DFT results

TiSnS₄ (P3̄m1), +2.4% biaxial strain parallel to (0001) by LDA (remark: without LO-TO splitting) => highest-frequency Γ mode without LO–TO splitting 361 cm^-1
PtNi2GeSi2 (Pmm2) by PBEsol => a-axis length 3.218 Å, b lattice parameter 3.332 Å, unit-cell parameter c 14.47 Å, theoretical density 9.446 g/cm³, mean nearest-neighbour distance 2.319 Å, d_min(Si–first shell) 2.244 Å
ordered W₀.₇₅Mo₀.₂₅S₂ (Pmm2), -1% biaxial strain parallel to (010) by PET-OMat-S+D3(BJ) (machine-learned potential) => mean atomic volume 17.3 Å³ per atom
PrBi2O4Br (P4/mmm) by r2SCAN (remark: doubtful: it includes the strain energy of another functional's geometry) => formation energy from the elements -2.16 eV/atom
FeB-type TiSi (Pnma), uniaxially strained by +2% along [001] by PBEsol => calculated Eg 0.00 eV; vs experimental value: unstrained TiSi (Pnma): band gap 0 eV (metallic, no gap)
IrMoSe4, sheet by LDA => work function φ 4.65 eV
SnGeSi₂O₈ (P1), uniaxially strained by +1.6% along [001] by PBE => a-axis length 5.343 Å, b lattice parameter 5.552 Å, unit-cell parameter c 7.444 Å, theoretical density 2.918 g/cm³, mean nearest-neighbour distance 1.682 Å, d_min(Sn–first shell) 1.939 Å
GeSi₅ (I4̄m2) by WC => calculated minimum direct band gap 0.505 eV
HgCdSeTe (Pmm2), -3% biaxial strain parallel to (010) by r2SCAN => mean atomic volume 31.3 Å³ per atom
Ru₂P (Fm3̄m) by optB86b-vdW => calculated Eg 0.00 eV
Cd3HgSTe3 (Pmm2) by PBEsol (remark: without LO-TO splitting) => highest-frequency Γ mode without LO–TO splitting 260 cm^-1
Ca₂TiSnO₆ (Fm3̄m) by r2SCAN => calculated minimum direct band gap 3.738 eV
Hg2ZnS3 (P3m1) by MACE-MPA-0 (machine-learned potential) => mean atomic volume 24.7 Å³ per atom
WSSe (P-3m1), P-3m1 order with 14% unlike pairs by GFN1-xTB (tight binding) => mean atomic volume 17.9 Å³ per atom
Cs₅RbBr₆ (P2/m) by PBE => mean atomic volume 41.5 Å³ per atom
corundum-type Mg₄Ta₂O₉, +1.5% biaxial strain parallel to (112̄0) by PBEsol => mean atomic volume 11.0 Å³ per atom; vs experimental value: unstrained Mg4Ta2O9 (P-3c1): volume 10.82 Å³/atom (diffraction)
BaTiO3 (Amm2), -0.8% biaxial strain in the (001) plane by PBEsol => total energy per atom referenced to zero strain 1.997 meV/atom, half-trace of the in-plane stress tensor (compression negative) -2.906 GPa
KZnP (P6₃/mmc), -1% biaxial strain parallel to (0001) by PBE => half-trace of the in-plane stress tensor (compression negative) -1.505 GPa
ordered In₀.₅Al₀.₅Sb (P4̄m2), +1% biaxial strain parallel to (110) by revTPSS => effective mass of electrons 0.05 m_0
ordered FeHg₀.₅Cd₀.₅ (Fm3̄m) by revTPSS (remark: not the ground state; doubtful: it includes the strain energy of another functional's geometry) => formation energy from the elements 0.53 eV/atom
InGa3N4 (Cm), +1.5% biaxial strain in the (100) plane by r2SCAN+rVV10 => calculated minimum direct band gap 1.304 eV; vs experimental value: InGa3N4 (alloy, P63mc): band gap 2.55 eV (film, 105 nm, 295 K, optical transmission)
TiPt₃Si₄ (Pm) by PET-MAD-S 1.6 (machine-learned potential) => lowest optical phonon frequency at Γ (imaginary shown as negative) 55.27 cm^-1
HfZrO4 (Pmmn), +0.75% biaxial strain in the (001) plane by r2SCAN (remark: doubtful) => directionally averaged hole effective mass (harmonic mean) 1.489 m_0
Cu by PBEsol => B0 166 GPa; vs experimental value: bulk modulus 137 GPa
ReSn₂S₃Se₃ (P3m1) by rev-vdW-DF2 => calculated Eg 0.00 eV
ScAl2B5N8 (Cm) by r2SCAN => calculated Eg 2.80 eV
CsYTi₂O₆ (P4/mmm), external pressure of 5 GPa by MACE-MPA-0 (machine-learned potential) => mean atomic volume 12.1 Å³ per atom
cubic In₂Ge₂O₇ by PBE0@PBE => calculated minimum direct band gap 3.783 eV; vs experimental value: In2Ge2O7 (C2/m): band gap 4.43 eV
LiCaAlF₆ (P3̄1c), -1.5% biaxial strain parallel to (0001) by PBEsol => total energy per atom referenced to zero strain 2.390 meV/atom, half-trace of the in-plane stress tensor (compression negative) -1.765 GPa
TiTaFe₂ (Fm3̄m) by r2SCAN (remark: doubtful) => N(E) within ~0.2 eV of EF 0.576 states/eV per atom, average vF 4.141 10⁵ m/s, spin polarization around the Fermi energy 47.57 %, G_VRH 91.56 GPa, VRH Young's modulus 232.7 GPa, c11 311.5 GPa
TiNb₂N₃ (C2/m), -1.2% biaxial strain parallel to (001) by PBE => distance from Ti to its farthest first-shell neighbor 2.131 Å, strain along the (001) plane normal 1.198 %
NiAs-type CrTe, -1.2% biaxial strain parallel to (112̄0) by SevenNet-l3i5 (machine-learned potential) => total energy per atom referenced to zero strain 1.417 meV/atom, half-trace of the in-plane stress tensor (compression negative) -0.809 GPa